How well do first-principles methods describe CsMo2O3(PO4)2 (P21/c)?

Volume
- calculated, r2SCAN+U: 15.67 Å³/atom
- experiment: 15.27 Å³/atom (diffraction)